Rb<sub>2</sub>KRhCl<sub>6</sub> (rubidium potassium rhodium chloride) (P-3m1), (11-20) surface plane, 10.5-Å-thick slab; vdW-DF-cx; calculated E<sub>g</sub> 1.4 eV
(1 0 0)-oriented intermetallic Hf<sub>8</sub>Al surface (I4/mmm), 9.4-Å-thick slab; DFT (r2SCAN); work function 3.4 eV
intermetallic Ca<sub>2</sub>MgPt<sub>4</sub>Al<sub>3</sub> (P-4m2), substitutional Pb impurity at the Mg site (PbMg), 1/4 substitution; HISS; density of states within about 0.4 eV of the Fermi energy 0.336 states/eV per atom
Zr<sub>6</sub>PtGe<sub>2</sub> (zirconium platinum germanide) (P31m), neutral Zr-site vacancy (VZr) (11-fold site), 27-site supercell, all Δμ = 0 relative to the elemental phases; DFT-PBEsol; formation enthalpy 3.4 eV
PtPdNi<sub>2</sub>Si<sub>2</sub> (platinum palladium nickel silicide) (P4mm); HISS; density of states within about 0.4 eV of the Fermi energy 0.103 states/eV per atom
(0 0 1)-oriented intermetallic TiNi<sub>2</sub>Cu surface (Pmmn), 8.7-Å-thick slab; hybrid DFT (HSE06); density of states within about 0.2 eV of the Fermi energy 0.478 states/eV per atom
intermetallic W<sub>2</sub>Mo<sub>13</sub> (P-1), neutral W-site vacancy (VW), in the molybdenum-rich limit, using a cell of 30 atoms; OFR2 (remark: doubtful: it includes the strain energy of another functional's geometry); formation enthalpy 3.1 eV
intermetallic Mg<sub>5</sub>RhCu<sub>4</sub> (P4/mmm), substitutional Al impurity at the Mg site (AlMg) (site 2 of 3), 1/20 substitution; DFT (r2SCAN); density of states within about 0.4 eV of the Fermi energy 0.303 states/eV per atom
intermetallic LaCu<sub>2</sub>GaSn (P4/nmm); DFT (r2SCAN); density of states within about 0.4 eV of the Fermi energy 0.416 states/eV per atom
Pd<sub>3</sub>Sb<sub>2</sub> (palladium antimonide) (Ibam), neutral Sb-site vacancy (VSb), in the palladium-rich limit, using a cell of 30 atoms; DFT-PBEsol; formation enthalpy 1.4 eV
NiWO<sub>4</sub> (nickel tungsten oxide) (P2/c), substitutional Au impurity at the Ni site (AuNi), 1/4 substitution; hybrid DFT (HSE06) (remark: not the ground state; doubtful); calculated maximum gap around the Fermi energy 1.254 eV; vs expt.: NiWO4 (P2/c): optical gap = 3.0 eV (from a Tauc plot that assumes an indirect gap, at room temperature, by optical absorption, on a platelet of compacted powder)
(1 0 0)-oriented ordered CsCl<sub>0.75</sub>Br<sub>0.25</sub> surface (I4/mmm), 10.5-Å-thick slab; revTPSS; E<sub>vac</sub> − E<sub>VBM</sub> 5.7 eV
ScSbSeTe<sub>2</sub> (C2/m), neutral Te-on-Se antisite (TeSe) (next to 6 Sb), 30-site supercell, all Δμ = 0 relative to the elemental phases; r2SCAN-L (remark: doubtful: it includes the strain energy of another functional's geometry); formation enthalpy 0.6 eV
(11-20)-oriented intermetallic BaMgAuZn surface (R3m), 4.7-Å-thick slab; mBEEF; work function 2.7 eV
AgAlS2 (R-3m); DFT (r2SCAN); calculated maximum gap around the Fermi energy 2.153 eV; calculated HOMO-LUMO energy gap ΔE<sub>HL</sub> 2.153 eV; vs expt.: AgAlS2 (I-42d): band gap = 3.13 eV (single crystal, room-temperature gap)
W2Mo (Cmcm), (001) surface, 11.1 Å film; DFT (r2SCAN); work function 4.7 eV
La<sub>2</sub>PdGe<sub>2</sub> (lanthanum palladium germanide) (C2/m), neutral Ge-on-Pd antisite (GePd), simulation box of 30 atoms; DFT-PBEsol; density of states within about 0.4 eV of the Fermi energy 0.628 states/eV per atom
intermetallic Pd<sub>9</sub>AgSn<sub>2</sub> (P4/mmm), neutral Sn-site vacancy (VSn), simulation box of 24 atoms; r2SCAN+SOC; density of states within about 0.4 eV of the Fermi energy 0.845 states/eV per atom
Hf2ZrS4Se2 (C2), sheet, 2 layers; rVV10; harmonic average of the effective mass of holes over crystal directions 0.257 m_e
ordered Sn<sub>0.6</sub>Ge<sub>0.3</sub>Si<sub>0.1</sub> (Cm), neutral Sn-site vacancy (VSn) (site 3 of 6), simulation box of 30 atoms; DFT (r2SCAN); average outward displacement of the defect's nearest neighbors -0.532 angstrom; maximum change in position of a host atom 0.645 angstrom
MgTiO<sub>3</sub> (magnesium titanium oxide) (P-1), (0 1 0) surface plane, 9.7-Å-thick slab; PBEsol+U; calculated E<sub>g</sub> 3.6 eV; vs expt.: bulk MgTiO3 (geikielite, R-3): band gap = 3.7 eV
Mg2RhIn (Cmcm); DFT (r2SCAN); density of states within about 0.4 eV of the Fermi energy 0.411 states/eV per atom; formation energy referenced to the P63/mmc phases of Rh<sub>3</sub>In and Mg<sub>3</sub>In -247.3 meV/atom
KTi₃O₆ (P2₁/m); hybrid DFT (HSE06); net spin moment 0.1 μB per atom
intermetallic Nb<sub>2</sub>Ru<sub>7</sub>Al<sub>5</sub> (P2/m); DFT (r2SCAN) (remark: doubtful: the average over energy may be far from the value at the Fermi level itself, and can even change the other way); density of states within about 0.4 eV of the Fermi energy 0.472 states/eV per atom